Calculated properties

BLYP gives chalcopyrite zinc tin phosphide an isotropic shear modulus of 36.9 GPa, an E_iso of 90.0 GPa, a ν (polycrystalline) of 0.221, a single-crystal elastic constant C11 of 87.7 GPa, a single-crystal elastic constant C12 of 36.7 GPa and a single-crystal elastic constant C13 of 36.7 GPa.
rev-vdW-DF2 gives rock-salt NbC in Fm-3m an isotropic shear modulus of 210 GPa, an E_iso of 513 GPa, a ν (polycrystalline) of 0.223, a single-crystal elastic constant C11 of 688 GPa, a single-crystal elastic constant C12 of 119 GPa and a single-crystal elastic constant C13 of 119 GPa. Experiment gives NbC (Fm-3m) a shear modulus of 188 GPa (B1, 300 K), a Young's modulus of 580 GPa, a Poisson's ratio of 0.22 (298 K), a C11 of 620 GPa (rock salt, single crystal) and a C12 of 200 GPa (rock salt, single crystal).
HSE06+D3 predicts that rhombohedral antimony telluride in R-3m has an isotropic shear modulus of 29.8 GPa, an E_iso of 72.5 GPa, a ν (polycrystalline) of 0.217, a single-crystal elastic constant C11 of 92.2 GPa, a single-crystal elastic constant C12 of 18.8 GPa and a single-crystal elastic constant C13 of 27.8 GPa. When it is measured, the shear modulus is 18 GPa (polycrystal, 300 K, resonant ultrasound) and the Young's modulus is 45 GPa (polycrystal, 300 K, resonant ultrasound).
revPBE predicts that C-type yttrium oxide has an isotropic shear modulus of 61.2 GPa, an E_iso of 159 GPa, a ν (polycrystalline) of 0.297, a single-crystal elastic constant C11 of 201 GPa, a single-crystal elastic constant C12 of 95.4 GPa and a single-crystal elastic constant C13 of 95.4 GPa. In experiments on it, the shear modulus is 69.6 GPa (ceramic, 298 K, extrapolated to zero porosity), the Young's modulus is 173 GPa (polycrystal, 293 K), the Poisson's ratio is 0.3 (cubic, 293 to 1273 K), the C11 is 233 GPa (cubic, single crystal, 298 K) and the C12 is 112 GPa (cubic).
BLYP predicts that chalcopyrite CuGaSe2 in I-42d has an isotropic shear modulus of 27.2 GPa, an E_iso of 68.8 GPa, a ν (polycrystalline) of 0.267, a single-crystal elastic constant C11 of 72.6 GPa, a single-crystal elastic constant C12 of 37.4 GPa and a single-crystal elastic constant C13 of 37.5 GPa.
r2SCAN gives Mn3Sn in P6_3/mmc an isotropic shear modulus of 41.9 GPa, an E_iso of 105 GPa and a ν (polycrystalline) of 0.256.
r2SCANh predicts that LiH in Fm-3m has an isotropic shear modulus of 44.9 GPa, an E_iso of 95.4 GPa, a ν (polycrystalline) of 0.0628, a single-crystal elastic constant C11 of 84.1 GPa, a single-crystal elastic constant C12 of 12.5 GPa and a single-crystal elastic constant C13 of 12.5 GPa. When it is measured, the shear modulus is 35.6 GPa (powder, ultrasonic pulse-echo), the Young's modulus is 77.6 GPa (polycrystal, 298 K, 7Li isotope, ultrasound), the Poisson's ratio is 0.086 (polycrystal, 298 K, 7Li isotope, ultrasound), the C11 is 65.31 GPa (single crystal, 298 K, natural Li isotopes, adiabatic) and the C12 is 14.93 GPa (single crystal, 298 K, 7Li isotope, adiabatic).
r2SCAN+D3 predicts that LaRu4P12 in Im-3 has an isotropic shear modulus of 113 GPa, an E_iso of 280 GPa, a ν (polycrystalline) of 0.240, a single-crystal elastic constant C11 of 326 GPa, a single-crystal elastic constant C12 of 107 GPa and a single-crystal elastic constant C13 of 107 GPa.
vdW-DF3-opt2 gives cubic niobium-tin an isotropic shear modulus of 33.6 GPa, an E_iso of 94.6 GPa, a ν (polycrystalline) of 0.409, a single-crystal elastic constant C11 of 230 GPa, a single-crystal elastic constant C12 of 144 GPa and a single-crystal elastic constant C13 of 144 GPa. Measurements on Nb3Sn (Pm-3n) find a Young's modulus of 130 GPa (A15, polycrystal, 300 K, reacted layer, about 1-2 at.% Cu, slightly Sn-poor, vibrating reed), a C11 of 253.8 GPa (single crystal, 300 K, 24.5 at.% Sn, ultrasonic) and a C12 of 112.4 GPa (single crystal, 300 K, ultrasonic velocity).
revPBE+D3 predicts that zirconium tin carbide MAX phase has an isotropic shear modulus of 92.0 GPa, an E_iso of 227 GPa, a ν (polycrystalline) of 0.236, a single-crystal elastic constant C11 of 249 GPa, a single-crystal elastic constant C12 of 66.3 GPa and a single-crystal elastic constant C13 of 102 GPa. When it is measured, the Young's modulus is 178 GPa.
PBE+D3 gives antifluorite magnesium stannide an isotropic shear modulus of 30.6 GPa, an E_iso of 74.9 GPa, a ν (polycrystalline) of 0.224, a single-crystal elastic constant C11 of 79.0 GPa, a single-crystal elastic constant C12 of 28.3 GPa and a single-crystal elastic constant C13 of 28.3 GPa. As measured, it has a shear modulus of 34.2 GPa (single crystal, isotropic average of measured single-crystal elastic constants), a C11 of 82.4 GPa (300 K) and a C12 of 20.8 GPa (sound velocities).
PBE+D3 predicts that alpha-zirconium tungstate (remark: D3 may have made this false) has an isotropic shear modulus of 30.0 GPa, an E_iso of 80.9 GPa, a ν (polycrystalline) of 0.350, a single-crystal elastic constant C11 of 140 GPa, a single-crystal elastic constant C12 of 65.0 GPa and a single-crystal elastic constant C13 of 65.0 GPa. In experiments on it, the C11 is 161.8 GPa (0 K, resonant ultrasound) and the C12 is 75.5 GPa (0 K, resonant ultrasound).
BLYP predicts that NH4Cl (ammonium chloride) in P-43m has an isotropic shear modulus of 9.18 GPa, an E_iso of 23.8 GPa, a ν (polycrystalline) of 0.295, a single-crystal elastic constant C11 of 39.9 GPa, a single-crystal elastic constant C12 of 9.0 GPa and a single-crystal elastic constant C13 of 9.0 GPa.
LDA predicts that zircon-type erbium orthovanadate has an isotropic shear modulus of 57.7 GPa, an E_iso of 155 GPa, a ν (polycrystalline) of 0.341, a single-crystal elastic constant C11 of 296 GPa, a single-crystal elastic constant C12 of 63.1 GPa and a single-crystal elastic constant C13 of 99.5 GPa. As measured, it has a C11 of 256.6 GPa (Brillouin scattering), a C12 of 53 GPa (Brillouin scattering) and a C13 of 79 GPa (Brillouin scattering).
LDA predicts that inverse spinel nickel ferrite in Imma has an isotropic shear modulus of 66.5 GPa, an E_iso of 182 GPa and a ν (polycrystalline) of 0.370. As measured, NiFe2O4 (Fd-3m) has a Young's modulus of 180 GPa and a Poisson's ratio of 0.327 (polycrystal, 298 K). As measured, NiFe2O4 (trevorite, Fd-3m) has a shear modulus of 71.3 GPa (ultrasonic).
r2SCAN+D3 gives samarium aluminate perovskite an isotropic shear modulus of 127 GPa, an E_iso of 316 GPa, a ν (polycrystalline) of 0.241, a single-crystal elastic constant C11 of 327 GPa, a single-crystal elastic constant C12 of 107 GPa and a single-crystal elastic constant C13 of 117 GPa. Experimentally, it has a shear modulus of 123 GPa (perovskite, isotropic aggregate value).